Calculated properties

At the LDA level, ordered CaS0.25Se0.75 (P4/mmm) shows an atomic volume of 23.7 Å³ per atom.
At the r²SCAN level, Co2Ti2La (Fmmm) shows an atomic volume of 17.6 Å³ per atom.
At the PBEsol level, RuTiSi (P-62m) shows an atomic volume of 14.0 Å³ per atom. As measured, RuTiSi (Ima2) has a volume of 14.16 Å³/atom (diffraction).
At the PBEsol level, Heusler SnPd2Ti shows an atomic volume of 16.2 Å³ per atom.
According to SG4, NaTe (Pbam) has an atomic volume of 27.5 Å³ per atom.
According to PET-OMat-S (machine-learned potential), InKRb2IBr3 (Pm) has an atomic volume of 42.6 Å³ per atom.
According to PBEsol, barium carbodiimide (R-3m) ((0001)-plane biaxial strain: +1%) has an atomic volume of 20.3 Å³ per atom.
At the r²SCAN+SOC level, molybdenum(VI) sulfide (Imma) ((001)-plane biaxial strain: -1%) shows an atomic volume of 19.2 Å³ per atom.